| compound | symmetry | system | theory | remark | calculated band gap [eV] | measured |
|---|---|---|---|---|---|---|
| C12H4I4O2S4 | P-1 | at 3 GPa | BEEF-vdW | - | 0.0 | - |
| Sb2S7 | P-1 | -2% biaxial strain in the (001) plane | PBE0 | - | 2.6 | - |
| Zn5In2Se8 | I-4m2 | on the lattice of Zn5In2S8 | HSE06 | - | 2.3 | - |
| BaAu2P4 | Fddd | at 2 GPa | HSE06 | - | 0.7 | - |
| Cs3H2F | I4/mmm | - | evGW0@r2SCAN | doubtful: differences from other cells or methods may come from unequal k-meshes, smearings or other settings | 5.2 | - |
| TaAu2Cu | P4/mmm | - | HSE06 | - | 0.0 | - |
| Sr5CaO6 | C2/m | -2% biaxial strain in the (010) plane | v2-sregTM | - | 3.2 | - |
| HfClI3 | P63mc | - | B1WC | - | 4.2 | - |
| W2MoPt | R-3m | - | r2SCAN | - | 0.0 | - |
| Ca2OsBiO6 | R-3 | -2% biaxial strain in the (0001) plane | HSE12 | - | 2.1 | - |
| Sr2SnO4 | P42/ncm | +3.6% biaxial strain in the (001) plane | HSE06 | - | 4.1 | unstrained Sr2SnO4 (Cmce): optical gap = 4.6 eV (roughly, at an unstated temperature, by optical absorption) |
| Cd5Hg2STe6 | Cm | - | GW (G₀W₀@r2SCAN) | - | 1.0 | - |